DFT results

V-W compound VW [Fd3̄m, No. 227], (001) face, 12.2 Å film
functional: AM05
magnetic moment: 0.3 μB per atom

TlAg₂AsS₄(100) [I222, No. 23], 10.0 Å film
functional: HISS
remark: doubtful: it includes the strain energy of another functional's geometry
surface energy: 0.2 J/m2

YPd7Si2 [I4/mmm], (100) surface, 4.0 Å film
functional: r2SCAN+D3(BJ)
remark: doubtful: it includes the strain energy of another functional's geometry
surface energy: 1.9 J/m2

Rb₂LiInF₆ (rubidium lithium indium fluoride) [Fm3̄m, No. 225], Rb-site K, 1 in 8
functional: r2SCAN+D3(BJ)
calculated width of the largest electronic gap close to EF: 6.573 eV
calculated E_gap (HOMO-LUMO): 6.573 eV

V-Al compound V₄Al₃ [I4/mmm, No. 139], (100) face, 7.8 Å film
functional: LDA
electron work function: 3.8 eV

Ba-Ir-In compound BaIrIn₂ [R3m, No. 160], In-site Ge (site 2 of 2), 1 in 16
functional: r2SCAN+D3(BJ)-ATM
ΔE_sub: -0.1 eV

Pb₄SnS₅ (lead tin sulfide) [C2/m, No. 12], neutral native S interstitial, 30-atom cell
functional: GW (G0W0@r2SCAN)
calculated width of the largest electronic gap close to EF: 0.895 eV
calculated E_gap (HOMO-LUMO): 0.895 eV
measured: undoped Pb0.8Sn0.2S (alloy, Pnma): band gap = 1.22 eV (295 K, diffuse reflectance)

HfNbTa₆C₄ (hafnium niobium tantalum carbide) [Cm, No. 8]
functional: rev-vdW-DF2
average DOS within approximately ±0.4 eV of the Fermi level: 0.429 states/eV per atom